rutile HfO2 [P42/mnm]; HSE; theoretical band gap E_g: 5.5 eV [experiment: HfO2 (phase not stated): band gap 5.8 eV (approximate)]
Hg3SnS2Te2 [P4/mmm]; SCAN; D(E) averaged from about 0.2 eV below to about 0.2 eV above E_F: 0.381 states/eV per atom
SnCl4 [P2/c], +2.4% biaxial strain in the (001) plane; r2SCAN+D3(BJ); strain energy E_s: 1.296 meV atom⁻¹; average of the two in-plane principal stresses (tension taken as positive): 0.472 GPa
cesium lead triiodide (CsPbI3) [P4/mbm], (001)-plane biaxial strain: -4.5%; vdW-DF2; atomic volume: 49 Å³/atom [experiment: unstrained CsPbI3 (Pnma): volume 44.51 Å³/atom (295 K, diffraction)]
Fe2Ni [C2/m], +1% equibiaxial strain in (001), other strain components zero; GGA-PBEsol; theoretical band gap E_g: 0.0 eV
LuMnNi4In2 [R-3m], (0001)-plane biaxial strain: -0.8%; GGA-PBE; atomic volume: 15 Å³/atom
Pd4Au3Ag2In3 [P-3m1], at 9 GPa; GGA-PBEsol; D(E) averaged from about 0.4 eV below to about 0.4 eV above E_F: 0.317 states/eV per atom
ZrTi2VSi4 [Pmm2]; GGA-PBEsol; formation energy: -0.5 eV per atom